{"formula": "AlY₅", "sg": "P4/mmm, no. 123", "xc": "DFT-r2SCAN", "net magnetization [μ_B/atom]": 0.00}
{"formula": "Co₈Ca₃B₆", "sg": "Fmmm, no. 69", "xc": "DFT-r2SCAN", "net magnetization [μ_B/atom]": 0.00}
{"formula": "PuI3Br", "sg": "Imma", "xc": "r2SCAN+rVV10", "net magnetization [μ_B/atom]": 0.00}
{"formula": "Ir₃FeSc₄", "sg": "I4/mmm, no. 139", "xc": "DFT-r2SCAN", "net magnetization [μ_B/atom]": 0.00}
{"formula": "CoCs₂O₃", "sg": "Cmce, no. 64", "xc": "r2SCAN+U", "net magnetization [μ_B/atom]": 0.00}
{"formula": "CoGdTeO₆", "sg": "P3̄1c, no. 163", "xc": "r2SCAN+U", "net magnetization [μ_B/atom]": 0.78}
{"formula": "FeNi3Rh", "sg": "P1", "xc": "DFT-r2SCAN", "net magnetization [μ_B/atom]": 1.22}
{"formula": "PuPdO₄", "sg": "P2₁/c, no. 14", "xc": "r2SCAN+U", "net magnetization [μ_B/atom]": 0.00}
{"formula": "KEuP3O9", "sg": "P-6c2", "xc": "DFT-r2SCAN", "net magnetization [μ_B/atom]": 0.50}
{"formula": "Na2TlNpCl6", "sg": "R3", "xc": "r2SCAN+rVV10", "net magnetization [μ_B/atom]": 0.40}
{"formula": "FeSrO₃", "sg": "C2/m, no. 12", "xc": "r2SCAN+U", "net magnetization [μ_B/atom]": 0.00, "measured": "FeSrO3 (Pm-3m): saturation moment per atom = 0.7 μB (in a saturating field, 4 K, pulsed-field magnetization along [111])"}
{"formula": "Sr3CrTi2O9", "sg": "C2/m", "xc": "r2SCAN+U", "net magnetization [μ_B/atom]": 0.00}